Q: What does PBE+D3(BJ) give for a 2D form of molybdenum sulfide selenide (MoSeS) [#12] (layer number N = 1)?
A: The cleavage energy Ecl is 0.53 J/m^2.

Q: What does GGA-PBE give for the (010) PdNi₃GeSi surface [#11] (thickness t = 3.8 Å)?
A: The surface energy per unit area is 1.60 J/m^2.

Task: estimate the PBEsol+D3(BJ) result for tin on the bismuth site in tetradymite-type Bi₂Se₂Te (1 out of 14).
Answer: theoretical largest gap near EF 0.354 eV and theoretical energy separation between the highest filled and lowest empty states 0.000 eV
In the lab, undoped Bi2Se2Te (alloy, R-3m) shows a band gap of 0.25 eV (ARPES at 10-80 K).

Q: What does GGA-PBE give for nitrogen on the oxygen site (site 2 of 3) in TaNb₃O₈ [#65] (1 out of 16)?
A: The length of lattice vector a is 6.926 Å, the b lattice parameter is 6.962 Å, the c lattice constant is 5.984 Å, the mean dopant-site bond length (CN = 3) is 2.008 Å and the volumetric strain based on volume per atom is 0.179 %.

Task: estimate the PET-MAD-S 1.6 (machine-learned potential) result for the (110) surface of chalcopyrite CuInSe2 [I-42d] (10.2 Å film).
Answer: surface energy per unit area 0.41 J/m^2

Task: estimate the GGA-PBE result for the (110) BaCaSi₄ surface [#20] (thickness t = 13.0 Å).
Answer: electronic density of states near the Fermi level (within about 0.2 eV) 0.333 states/eV per atom

Task: estimate the r²SCAN result for the (110) surface of Nb [Im-3m] (9.4 Å film).
Answer: theoretical energy band gap 0.00 eV
In the lab, bulk Nb (Im-3m) shows a band gap of 0 eV (a metal, no gap).

Q: What does r²SCAN give for Ga₂AlNAs₂ [#44]?
A: The theoretical energy separation between the highest filled and lowest empty states is 0.024 eV.

Q: What does GGA-PBEsol give for a neutral palladium vacancy in MnP-type palladium monosilicide [#62] (32-atom cell, Si-rich growth conditions)?
A: The E_f is 0.94 eV.

Task: estimate the GGA-PBEsol result for Ti₈CN₃ [#65].
Answer: heat of formation -1.30 eV/atom

Q: What does GGA-PBE give for a neutral palladium vacancy in CaPd₂Si₂ [#139] (25 atoms per supercell)?
A: The electronic density of states near the Fermi level (within about 0.4 eV) is 0.505 states/eV per atom.

Q: What does GGA-PBEsol give for boron on the zinc site (site 2 of 2) in MgZn₂Se₃ [#156] (1 out of 8) (remark: doubtful: the moment doesn't fit the electron count, so bands are partly filled on this k-mesh)?
A: The M_tot per cell is 0.665 μB and the maximum spin magnetic moment on a single atom is 0.113 μB.

Task: estimate the PW91 result for a (111) thin film of tungsten (W) (thickness ≈ 7 Å, Ta substituted for the outermost W) (remark: doubtful).
Answer: electronic density of states near the Fermi level (within about 0.2 eV) 0.571 states/eV per atom

Q: What does rev-vdW-DF2 give for NiTiCl₆ [#146]?
A: The length of lattice vector a is 5.980 Å, the c lattice constant is 17.10 Å, the ρ is 3.004 g/cm3, the mean nearest-neighbour distance is 2.354 Å and the average interlayer spacing is 5.699 Å.

Task: estimate the GGA-PBEsol result for a neutral C interstitial in NiSi2 [Fm-3m] (24-atom cell).
Answer: greatest distance moved by any host atom 0.456 Å

Task: estimate the LDA result for the (110) surface of thortveitite (Sc2Si2O7) [C2/m] (5.1 Å film) (remark: doubtful: it includes the strain energy of another functional's geometry).
Answer: surface energy per unit area 1.40 J/m^2